| crystal | space group | case | method | result | lab value |
|---|---|---|---|---|---|
| BaAu2P4 | Fddd | +2% biaxial strain in the (010) plane | DFT-HSE06 | cell length a 6.530 Å; b 8.888 Å; lattice constant c 22.93 Å; density 6.538 g/cc; mean nearest-neighbour distance 2.419 Å; minimum first-shell distance around Au 2.371 Å | BaAu2P4 (Fddd): a = 6.517, b = 8.867, c = 21.844 Å (293 K, diffraction, on the paper's own axes) |
| Al2TaTi | Cmmm, orthorhombic | - | DFT-r2SCAN | cell length a 5.626 Å; b 8.195 Å; lattice constant c 2.824 Å; density 7.213 g/cc; mean nearest-neighbour distance 2.813 Å | - |
| CsSiS3 | P-1, triclinic | +1.5% uniaxial strain along [100] | DFT-r2SCAN | cell length a 6.306 Å; b 7.015 Å; lattice constant c 7.751 Å; density 2.995 g/cc; mean nearest-neighbour distance 2.423 Å; minimum first-shell distance around S 2.145 Å | - |
| orthorhombic cesium lead bromide | Pnma, orthorhombic | - | DFT-r2SCAN | cell length a 9.853 Å; b 4.611 Å; lattice constant c 16.94 Å; density 5.003 g/cc; mean nearest-neighbour distance 3.116 Å; mean Cs–neighbor distance (9 nearest neighbors) 3.772 Å | a = 5.874 Å (perovskite, on the paper's own axes), density = 4.87 g/cm³ (orthorhombic, 300 K) |
| CoCu5 | P4/mmm | +0.75% uniaxial strain along [001] | DFT-r2SCAN | cell length a 2.482 Å; lattice constant c 11.09 Å; density 9.150 g/cc; mean nearest-neighbour distance 2.482 Å; minimum first-shell distance around Co 2.482 Å; d_max from Co to its first coordination shell 2.556 Å | - |
| SnLaMg | P63/mmc, hexagonal | - | DFT-r2SCAN | cell length a 4.979 Å; lattice constant c 7.793 Å; density 5.596 g/cc; mean nearest-neighbour distance 3.074 Å | - |
| MgY3C | Pm-3m | - | DFT-r2SCAN | cell length a 4.993 Å; density 4.042 g/cc; mean nearest-neighbour distance 2.703 Å; minimum first-shell distance around Y 2.497 Å; d_max from Y to its first coordination shell 2.497 Å | - |
| InAg2Ca | Fm-3m, cubic | - | DFT-r2SCAN | cell length a 7.003 Å; density 7.168 g/cc; mean nearest-neighbour distance 3.032 Å; minimum first-shell distance around Ag 3.032 Å; d_max from Ag to its first coordination shell 3.032 Å | - |
| GeSi3C3Sn | Cm | - | DFT-r2SCAN | cell length a 6.788 Å; b 6.871 Å; lattice constant c 5.767 Å; density 4.671 g/cc; mean nearest-neighbour distance 1.999 Å; interaxial angle β in the conventional cell 124.5 deg | - |
| GaInCa2N2 | P4mm, tetragonal | - | DFT-r2SCAN | cell length a 3.612 Å; lattice constant c 7.834 Å; density 4.756 g/cc; mean nearest-neighbour distance 2.098 Å; minimum first-shell distance around Ca 2.361 Å; d_max from Ca to its first coordination shell 2.562 Å | - |
| V6PtIn | Pm-3 | - | DFT-r2SCAN | cell length a 4.857 Å; density 8.919 g/cc; mean nearest-neighbour distance 2.425 Å | - |
| Al5N2P2Sb | R3m, rhombohedral | - | DFT-r2SCAN | cell length a 3.598 Å; lattice constant c 46.42 Å; density 3.318 g/cc; mean nearest-neighbour distance 2.120 Å; minimum first-shell distance around Al 1.859 Å; d_max from Al to its first coordination shell 2.355 Å | - |
| Hf2SSe2Te | P3m1, trigonal | - | r2SCAN+rVV10 | cell length a 3.772 Å; lattice constant c 12.71 Å; density 7.155 g/cc; mean nearest-neighbour distance 2.662 Å | - |
| B4CO4 | I-4, tetragonal | at 10 GPa | DFT-r2SCAN | cell length a 5.644 Å; lattice constant c 3.647 Å; density 3.409 g/cc; mean nearest-neighbour distance 1.492 Å; minimum first-shell distance around B 1.485 Å; d_max from B to its first coordination shell 1.546 Å | - |
| NiZr3O | Cmcm, orthorhombic | - | DFT-r2SCAN | cell length a 3.336 Å; b 10.95 Å; lattice constant c 8.785 Å; density 7.214 g/cc; mean nearest-neighbour distance 2.366 Å; minimum first-shell distance around O 2.290 Å | - |
| GeSi5C2 | Amm2, orthorhombic | at 3 GPa | DFT-r2SCAN | cell length a 3.413 Å; b 6.924 Å; lattice constant c 10.01 Å; density 3.329 g/cc; mean nearest-neighbour distance 2.058 Å; minimum first-shell distance around Si 1.974 Å | - |
| hexagonal lithium iodate | - | at 5 GPa | DFT-r2SCAN | cell length a 5.338 Å; lattice constant c 4.818 Å; density 5.079 g/cc; mean nearest-neighbour distance 1.855 Å; minimum first-shell distance around O 1.815 Å; d_max from O to its first coordination shell 2.051 Å | LiIO3 (P63) at ambient pressure: density = 4.502 g/cm³ (305 K); LiIO3 (α, P63) at ambient pressure: a = 5.482, c = 5.171 Å (298 K) |
| Zn2CaP2 | P-3m1, trigonal | +3% biaxial strain in the (0001) plane | DFT-PBEsol | cell length a 4.106 Å; lattice constant c 6.619 Å; density 4.000 g/cc; mean nearest-neighbour distance 2.559 Å; minimum first-shell distance around Zn 2.466 Å; d_max from Zn to its first coordination shell 2.482 Å | unstrained Zn2CaP2 (P-3m1): a = 4.038, c = 6.836 Å (diffraction) |
| Ti2TaSiC4 | P3m1, trigonal | -1.6% uniaxial strain along [0001] | DFT-r2SCAN | cell length a 3.300 Å; lattice constant c 10.70 Å; density 5.803 g/cc; mean nearest-neighbour distance 1.975 Å; minimum first-shell distance around Si 1.868 Å; d_max from Si to its first coordination shell 1.998 Å | - |
| Zr2TiAu | P4/mmm | - | DFT-r2SCAN | cell length a 3.150 Å; lattice constant c 8.075 Å; density 8.853 g/cc; mean nearest-neighbour distance 3.000 Å; minimum first-shell distance around Au 2.994 Å; d_max from Au to its first coordination shell 3.150 Å | - |
| InNiSe2 | P-6m2 | - | DFT-r2SCAN | cell length a 3.411 Å; lattice constant c 8.667 Å; density 6.301 g/cc; mean nearest-neighbour distance 2.544 Å; mean Ni–neighbor distance (6 nearest neighbors) 2.410 Å | - |
| AlInHg2I4 | P1, triclinic | - | DFT-PBEsol | cell length a 6.728 Å; b 6.832 Å; lattice constant c 7.324 Å; density 5.946 g/cc; mean nearest-neighbour distance 2.752 Å; minimum first-shell distance around Al 2.534 Å | - |
| Ga3P2Sb | I-4m2, tetragonal | at 6 GPa | DFT-r2SCAN | cell length a 3.922 Å; lattice constant c 16.63 Å; density 5.099 g/cc; mean nearest-neighbour distance 2.372 Å; minimum first-shell distance around Sb 2.530 Å; d_max from Sb to its first coordination shell 2.530 Å | - |
| tin selenide (SnSe) | P21/m, monoclinic | - | rVV10 | cell length a 4.404 Å; b 4.316 Å; lattice constant c 6.266 Å; density 5.752 g/cc; mean nearest-neighbour distance 2.808 Å; interaxial angle β in the conventional cell 106.6 deg | SnSe (orthorhombic, Pnma): density = 6.179 g/cm³ (300 K) |